Computed values

[r2SCAN] Mg3Ir (P63cm, hexagonal): formation energy per atom = -0.35 eV atom⁻¹
[Boltzmann equation in PET-MAD, on a structure that the potential relaxed and DFT didn't] CaMg2Sb2 (P-3m1), temperature: 300, grain: 50: directionally averaged lattice contribution to the thermal conductivity at 300 K (MLFF + BTE) = 4.87 W/m-K, largest eigenvalue of the κl tensor at 300 K (MLIP + BTE) = 4.90 W/m-K, κL along the lowest-κ direction at 300 K (MLIP, BTE) = 4.80 W/m-K, κL anisotropy (max/min) at 300 K from the phonon BTE with an ML potential = 1.02, directionally averaged lattice thermal conductivity κL of the isotopically pure crystal at 300 K from the phonon BTE with an ML potential = 4.93 W/m-K, mean relative phonon linewidth at 300 K (BTE, machine-learning potential) = 1.6 % [experiment: thermal conductivity 4.55 W/(m K) (polycrystal, 295 K, laser flash)]
[HSE06] BaAg2SiTe4 (I222, orthorhombic): computed Eg^dir = 0.18 eV
[r2SCAN] PbPO3F (P31): mass per unit volume = 4.68 g cm⁻³, ΔE vs. competing phases = 31 meV/atom, cohesive energy per atom = 4.86 eV atom⁻¹
[HSE06] BaHSCl (C2/m, monoclinic): computed energy band gap = 4.89 eV
[r2SCAN] ordered Zr0.75Ti0.25O2 (I-42m, tetragonal): ion-clamped dielectric constant (r²SCAN) = 5.26
[r2SCAN] La3AgGeSe7 (P63): ε∞ = 7.88, lowest optical phonon frequency at Γ = 34 cm-1, highest zone-centre vibrational frequency including the LO shift = 304 cm-1
[r2SCAN+rVV10 with independent particles and HSE06's gap] Cs3AgAuI5 (Cc, monoclinic), gap: HSE06, wavelength: 1550, thickness: 500: variation of the optical absorption onset with polarisation = 0.18 eV, α(1550 nm) = 0.00 per μm, maximum theoretical power conversion efficiency (PCE) of a solar absorber layer 500 nm thick = 2.5 %, IPA optical dielectric constant = 3.97, V-number = 16.2
[r2SCAN] ThRu3Si2 (P6/mmm, hexagonal): formation energy per atom = -0.77 eV atom⁻¹
[PBEsol] InSb (indium antimonide): mass per unit volume = 5.67 g cm⁻³, DOS(EF) = 0.00 per eV per atom [experiment: density 5.78 g/cm³ (zincblende, 298 K)]
[r2SCAN] CaGa (Cmcm, orthorhombic): minimum over directions of the r2SCAN phonon-limited resistivity ρ at 300 K = 21.42 uOhm cm, resistivity anisotropy ρ_max/ρ_min (r2SCAN) = 4.4, phonon-limited resistivity at 77 K from the Ziman formula (r2SCAN) = 8.33 uOhm cm, temperature coefficient of the phonon-limited resistivity at 300 K in r2SCAN = 0.346 % per K, τ_Drude (300 K, r2SCAN) = 6.9 fs, r2SCAN plasma frequency = 4.19 eV
[r2SCAN] BaAg2As2 (I4/mmm, tetragonal): total magnetic moment per atom = 0.00 Bohr magnetons per atom